First-principles data

the RuPt<sub>4</sub>Pd<sub>3</sub> (100) surface (space group I4/mmm, no. 139) (film thickness 9.7 Å) was studied in mBEEF (remark: doubtful: it includes the strain energy of another functional's geometry), where its surface energy equals 2.00 J/m2.

Within PBEsol, the D022 MoNi<sub>3</sub> (100) surface (film thickness 3.5 Å) is found to have a density of states N(E) averaged over approximately E<sub>F</sub> ± 0.2 eV of 1.620 states/eV per atom.

Ag on the Ti site in TiCoSi (space group P-62m, no. 189) (1 of 9 replaced) was studied in HSE06, where its substitutional energy equals 3.04 eV.

Within r2SCAN, InAl5Sb6 (space group Pm) is found to have a unit cell dimension a of 7.643 Å, a b lattice parameter of 4.417 Å, a unit-cell edge length c of 10.81 Å and an angle β between the conventional lattice vectors a and c of 90.02 deg.

Within PBEsol, Sc2HfNiCu2Al3 (space group Amm2) is found to have a bulk modulus B of 120 GPa.

Experiment gives In3As2P (alloy, F-43m) a band gap of 0.7 eV (0 K, transmission edge and photoluminescence). Within vdW-DF3-opt2, In3As2P (space group Cmc21) is found to have a computed electronic band gap of 0.00 eV.

Within r2SCAN+SOC, W2P3 (space group C2/m) is found to have a density of states N(E) averaged over approximately E<sub>F</sub> ± 0.4 eV of 0.331 states/eV per atom.

A (001)-oriented slab of Pt<sub>6</sub>Cu<sub>5</sub>Sb (~12 Å thick, indexed on the ordered crystal's axes, outermost Cu replaced by Ag) was studied in r2SCAN, where its density of states N(E) averaged over approximately E<sub>F</sub> ± 0.2 eV equals 0.424 states/eV per atom.